First-principles data

According to PBE, a tetragonal LaSi$_{2}$TaO$_{8}$(100) slab in I$\bar{4}$m2 (3.5 Å slab) has a conduction band minimum below the vacuum level of 4.9 eV.

At the PBEsol level, chlorine replacing oxygen (ClO) (2-fold site) in orthorhombic TiO$_{2}$ in Pnma (site fraction 1/16) (remark: doubtful) shows a total spin magnetic moment of the cell of 0.181 μB and a highest spin magnetic moment among all atomic sites of 0.045 μB.

At the PBE+D3(BJ) level, orthorhombic ordered AuBr$_{0.25}$Cl$_{0.75}$ in Imm2 shows a total (electronic + ionic) dielectric constant of 6.

At the r2SCAN level, a neutral Mg vacancy (site 3 of 3) in Mg5ZnO6 in C2/m (24-atom cell, from the pure elements) shows an E$_{f}$ of 8.9 eV.

According to PBEsol, rhombohedral ordered SnS$_{0.2}$Se$_{0.8}$ in R$\bar{3}$m has an a-axis lattice constant of 4.174 angstrom, a c of 51.08 angstrom, a calculated density of 6.084 g/cm³, a mean nearest-neighbour distance of 2.943 angstrom and a smallest interatomic separation of 2.886 angstrom.

According to mBJ, monoclinic GaAl$_{5}$SbAs$_{5}$ in Pm has a harmonic average of the effective mass of holes over crystal directions of 0.317 mₑ.

According to PBEsol, a monoclinic ordered Hf$_{0.5}$Ti$_{0.5}$GaAs(100) slab in C2 (6.7 Å slab) has a workfunction of 4.3 eV.

At the vdW-DF level, trigonal CrMoN$_{2}$ in P3m1 (remark: doubtful) shows a DOS near E$_{F}$ (about ±0.4 eV) of 0.629 states/eV per atom.

At the PBEsol level, the (101) surface of LaBiOSe2 in P4/nmm (7.9 Å film) shows a VBM depth below vacuum of 4.2 eV.

At the WC level, the (10-10) surface of ZrTi2N3 in P-3m1 (5.3 Å film) (remark: doubtful: the average over energy may be far from the value at the Fermi level itself, and can even change the other way) shows a DOS near E$_{F}$ (about ±0.2 eV) of 0.530 states/eV per atom.

According to rev-vdW-DF2, a monoclinic Co$_{2}$Cu(001) slab in P2/m (12.1 Å slab) has a net spin moment of 1.1 Bohr magnetons per atom.

At the PBE level, K2Au8Sn3Ge in Fmm2 shows a DOS near E$_{F}$ (about ±0.4 eV) of 0.339 states/eV per atom.

According to LDA, a substitutional niobium atom (NbZr) in hexagonal close-packed Zr (site fraction 1/36) has a DOS near E$_{F}$ (about ±0.4 eV) of 1.124 states/eV per atom.

At the PET-OMAD-S (machine-learned potential) level, Sr2Hf2Pb2As in Cc shows a bulk modulus B of 47 GPa.

At the LDA level, lead replacing indium (PbIn) in corundum-type In$_{2}$S$_{3}$ (site fraction 1/12) (remark: doubtful) shows a total spin magnetic moment of the cell of 0.020 μB and a highest spin magnetic moment among all atomic sites of 0.003 μB.

According to PBE, the (10-10) surface of LiTlGe in P63mc (15.6 Å film) has a DOS near E$_{F}$ (about ±0.2 eV) of 0.202 states/eV per atom.

According to PBE, rhombohedral LiGaAsI in R3m (remark: without LO-TO splitting) has a highest-frequency Γ mode without LO–TO splitting of 359 1/cm.

At the optB88-vdW level, orthorhombic Li$_{2}$PdO$_{2}$ in Immm shows a theoretical max. energy gap near E$_{F}$ of 1.181 eV and a theoretical energy of the lowest unoccupied state relative to the highest occupied state of 1.181 eV.

Experiment gives bulk NbS2 (P63/mmc) a band gap of 0 eV (a metal, no gap). At the r2SCAN+D3(BJ) level, a free-standing 2D crystal of 3R-NbS$_{2}$ (layer count 1) shows a theoretical band-gap energy of 0.0 eV.

According to PBEsol, carbon replacing nitrogen (CN) (site 4 of 4) in rhombohedral GeSi$_{2}$N$_{4}$ in R3m (site fraction 1/16) (remark: doubtful) has a highest spin magnetic moment among all atomic sites of 0.134 μB.

According to WC, Ta4NbC5 in R-3m has a DOS near E$_{F}$ (about ±0.4 eV) of 0.337 states/eV per atom.

At the RPBE level, a (100) film of Ti2Mo3 (about 13 Å thick ({211} on the underlying cubic axes)) shows a DOS near E$_{F}$ (about ±0.2 eV) of 1.147 states/eV per atom.

At the PBEsol level, the (001) surface of rock-salt HfN in Fm-3m (13.5 Å film) shows a surface formation energy of 1.7 J m-2.

According to PBE, sulfur replacing bromine (SBr) in trigonal LiCrPBr in P3m1 (site fraction 1/9) (remark: doubtful: it includes the strain energy of another functional's geometry) has a substitution energy of 0.3 eV.

At the PBE level, a tetragonal WNi(110) slab in P4/mmm (11.3 Å slab) (remark: doubtful: it includes the strain energy of another functional's geometry) shows a surface formation energy of 2.8 J m-2.

At the PBEsol level, a cubic Fe(110) slab in Fm$\bar{3}$m (4.8 Å slab) (remark: doubtful) shows a DOS near E$_{F}$ (about ±0.2 eV) of 1.961 states/eV per atom.

According to PBE, a beta-Si$_{3}$N$_{4}$(0001) slab (4.4 Å slab) has a VBM depth below vacuum of 5.8 eV.

In the lab, SrFCl (P4/nmm) shows a volume of 19.74 Å³/atom (diffraction). According to PBE+D3, PbFCl-type SrFCl has a volume per atom of 20 Å3/atom.

At the PBEsol level, bismuth replacing tin (BiSn) in tetragonal ordered Sn$_{0.5}$Ge$_{0.5}$O$_{2}$ in P$\bar{4}$2$_{1}$m (site fraction 1/4) shows a substitution energy of 3.1 eV.

Measurements on AlSb (F-43m) find a band gap of 1.6 eV (zincblende, 0 K). According to HSE06@PBE, cubic AlSb in F$\bar{4}$3m has a theoretical max. energy gap near E$_{F}$ of 1.781 eV and a theoretical energy of the lowest unoccupied state relative to the highest occupied state of 1.781 eV.

When bulk AgGaS2 (I-42d) is measured, the band gap is 2.62 eV (298 K). At the HSE06@PBE level, a tetragonal AgGaS$_{2}$(110) slab (6.1 Å slab) shows a theoretical lowest direct bandgap of 2.939 eV.

According to PET-OMat-S (machine-learned potential), neutral tellurium on the indium site (TeIn) in tetragonal AgInTe$_{2}$ in I$\bar{4}$2d (32 atoms per supercell, pure elements as reference) has an E$_{f}$ of 2.0 eV.